Calculated properties

When HfZrO2Se2 in Pmm2 (at 2 GPa) is calculated with HSE06@PBE, the calculated energy gap is 1.81 eV.

When MgCd3S4 in No. 160 is calculated with DFT-PBEsol, the electron effective mass is 0.15 m₀.

We ran DFT-PBEsol on ZnAl2GeO6 in R3 and found that its polycrystalline shear modulus in the Voigt-Reuss-Hill approximation is 110.8 GPa, its Hill-averaged Young's modulus is 284.4 GPa, its C11 is 409.1 GPa, its C12 is 165.2 GPa and its C13 is 113.4 GPa.

We ran r²SCAN+D3(BJ)-ATM on C6H4BrNO in No. 14 (at p = 6 GPa) and found that its mean atomic volume is 9.4 Å^3/atom. In the lab, C6H4BrNO (P21/c) at ambient pressure shows a volume of 12.52 Å³/atom (290 K, diffraction).

When Hf2ZrS4Te2 in No. 164 is calculated with r²SCAN+rVV10, the calculated energy gap is 0.00 eV.

When C10H8Br2F2Sb2Pt in No. 2 ((100) biaxial strain, ε = +1%) is calculated with optB88-vdW, the calculated energy gap is 0.53 eV.

When Ca4ZnO5 in No. 79 is calculated with AM05 (remark: doubtful), the hole conductivity effective mass (directional harmonic mean) is 2.155 m₀.

We ran r²SCAN+D3(BJ)-ATM on Cs2SeI6 in No. 225 (remark: doubtful) and found that its static k value is 9.7.

We ran DFT-r2SCAN on Na4TeO5 in No. 79 ((110) biaxial strain, ε = +0.5%) and found that its mean atomic volume is 12.7 Å^3/atom. When unstrained Na4TeO5 (P-1) is measured, the volume is 11.88 Å³/atom (diffraction).

We ran DFT-r2SCAN on Sn4As3P in No. 221 (remark: without LO-TO splitting) and found that its highest optical phonon frequency at Γ is 173 cm-1.

We ran PET-OMat-S (machine-learned potential) on Ag7Ni3 in C2/m and found that its polycrystalline shear modulus in the Voigt-Reuss-Hill approximation is 31.83 GPa, its Hill-averaged Young's modulus is 86.78 GPa, its Poisson's ratio (Hill) is 0.363, its polycrystalline longitudinal sound velocity is 3.867 km/s, its speed of sound (shear waves, polycrystal) is 1.793 km/s and its Debye temperature from elastic wave velocities is 240.5 K.

We ran DFT-HSE06 on Sn2ZnCdTe4 in P3m1 (+2% biaxial strain in the (0001) plane, other dimensions held) and found that its calculated minimum direct band gap is 0.747 eV.

When Ti2TaCu6 in No. 191 (at p = 4.5 GPa) is calculated with revTPSS, the calculated energy gap is 0.00 eV.

When HfTiMo2O10 in No. 2 (+2.4% strain applied along the [001] axis) is calculated with DFT-r2SCAN, the electron effective mass is 1.15 m₀.

When MnGe4S5 in No. 79 (ferromagnetically ordered) is calculated with CAM-B3LYP, the calculated energy gap is 2.58 eV.

When Rh2CoAl3 in No. 65 is calculated with SevenNet-0 (machine-learned potential), the mean atomic volume is 13.0 Å^3/atom.